DFT results

We ran mBEEF on BaZn2AlGe in Imm2 and found that its formation energy is -0.36 eV atom⁻¹. We ran DFT-LDA on GaAl3AsBi3 in P3m1 and found that its bulk modulus K is 51 GPa. We ran DFT (PBEsol) on ordered TiPdGe₀.₅Si₀.₅ in R3m (under biaxial strain of +2.4% in the (0001) plane, other dimensions fixed) (remark: doubtful) and found that its direction-averaged optical dielectric constant is 22.01 and its n∞ (orientational average) is 4.692. When ordered La₂Ga₂Se₀.₅S₀.₅ in C2/m is calculated with DFT (PBEsol), the lowest zone-center optical phonon frequency (negative if imaginary) is 84.65 1/cm. When Ir6SiGe in I-42m is calculated with DFT (PBEsol), the density of states within about 0.4 eV of the Fermi energy is 0.603 states/eV per atom, the G_Hill is 126.2 GPa, the E_Hill is 334.8 GPa, the max. Γ phonon freq. (computed cell) is 417.7 1/cm, the formation energy referenced to the I4/mcm phases of Ir₃Si and Ir₃Ge is 2.667 meV/atom and the polycrystalline Poisson's ratio ν (Hill average) is 0.327. We ran PET-OMat-S (machine-learned potential) on NaSbSe₂ in R3̄m ((112̄0) biaxial strain, ε = -0.75%) and found that its mean atomic volume is 26.2 Å³ per atom. We ran hybrid DFT (HSE06) on In₂Al₂P₃Bi in Amm2 and found that its theoretical band gap is 0.70 eV. When Sr₆Ca₂N₄Se in R3m is calculated with DFT (r2SCAN), the lowest zone-center optical phonon frequency (negative if imaginary) is 59.00 1/cm. We ran hybrid DFT (HSE06) on TaAu in P4/mmm and found that its lowest zone-center optical phonon frequency (negative if imaginary) is 107.8 1/cm. When YCu₄Si₂ in I4/mmm is calculated with DFT (PBEsol), the bulk modulus K is 128 GPa. When Cs4TlBr5 in I4 is calculated with MACE-MPA-0 (machine-learned potential), the G_Hill is 4.69 GPa, the E_Hill is 12.07 GPa, the elastic constant C11 is 20.48 GPa, the elastic constant C12 is 6.27 GPa, the elastic constant C13 is 3.75 GPa and the elastic constant C33 is 17.62 GPa. We ran hybrid DFT (HSE06) on ordered CaIn₁.₅Ga₀.₅Te₄ in Pm ((010) biaxial strain, ε = +1.2%) and found that its mean atomic volume is 34.5 Å³ per atom. We ran DFT (PBEsol) on Cd₃Zn₄Se₇ in R3 and found that its mean atomic volume is 24.6 Å³ per atom. We ran DFT (r2SCAN) on Ba2NF in R-3m and found that its theoretical band gap is 1.20 eV. We ran r2SCANh+SOC on RbAgSb₂S₄ in C2 (fixed RbKSb₂S₄ cell) (remark: doubtful: a control may not isolate what it is meant to, or may not be quite as described) and found that its theoretical band gap is 2.20 eV. We ran PET-MAD-S 1.6 (machine-learned potential) on Ta₅Pt in Cmmm (remark: without LO-TO splitting) and found that its top zone-centre optical mode is 162 1/cm. When Cu₂As in P4/nmm is calculated with DFT-LDA, the density of states within about 0.2 eV of the Fermi energy is 0.340 states/eV per atom. When Sr2CaSe3 in P-3m1 is calculated with HLE17, the theoretical Eg (direct) is 3.646 eV. We ran DFT-LDA on ordered Hf₀.₅Zr₀.₅Br₄ in P2 and found that its electron effective mass m* is 1.74 mₑ. We ran DFT (PBEsol) on Pb₂TiSiO₆ in P4/mmm and found that its formation energy is -2.15 eV atom⁻¹. When BaIn₂SnO₆ in R3 is calculated with DFT (PBEsol), the elastic constant C13 is 83.66 GPa, the elastic constant C33 is 190.0 GPa, the elastic constant C44 is 43.48 GPa, the polycrystalline Poisson's ratio ν (Hill average) is 0.328, the longitudinal sound velocity vl (polycrystalline) is 5.394 km s⁻¹ and the polycrystalline transverse sound velocity is 2.728 km s⁻¹. We ran PET-MAD-S 1.6+D3(BJ) (machine-learned potential) on CdI2-type silicon disulfide and found that its mean atomic volume is 17.9 Å³ per atom. Experimentally, SiS2 (I-42d) has a volume of 21.34 Å³/atom (diffraction). We ran TASK on CsScS₂O₈ in P3̄m1 (remark: doubtful) and found that its hole effective mass (harmonic mean over directions) is 3.672 mₑ. When HfFeIrAl in F4̄3m (fixed HfFeIrIn cell) is calculated with DFT (PBEsol) (remark: doubtful: so small a gap may close between the k-points), the theoretical band gap is 0.02 eV. We ran evGW0@r2SCAN on ZnCd₅Te₆ in P31m and found that its theoretical band gap is 1.86 eV. We ran DFT (r2SCAN) on Hf2InN in R-3m and found that its basal-plane ρλ is 16.43 10⁻¹⁶ Ω m², its ρ × λ parallel to the c axis is 17.03 10⁻¹⁶ Ω m² and its E − E(P63/mmc) is 43.64 meV/atom. We ran DFT (r2SCAN) on dimolybdenum nitride in R3̄m and found that its lowest zone-center optical phonon frequency (negative if imaginary) is 128.1 1/cm. When LaScCuSi₂ in I4̄m2 is calculated with HSE12s+SOC, the density of states within about 0.2 eV of the Fermi energy is 0.448 states/eV per atom. When AuIn₂ in P4/mmm (fixed PdIn₂ cell) is calculated with DFT (PBEsol), the ρ × λ parallel to the c axis is 16.51 10⁻¹⁶ Ω m². We ran rigid-ion Morse (force field) on gadolinium pyrosilicate in C2/m (remark: without LO-TO splitting) and found that its top zone-centre optical mode is 977 1/cm. When IrSb in P63/mmc is calculated with PET-OMAD-S (machine-learned potential), the formation energy is -0.17 eV atom⁻¹. When Sc₂RuNi in Fm3̄m is calculated with vdW-DF-C09 (remark: without LO-TO splitting), the top zone-centre optical mode is 278 1/cm.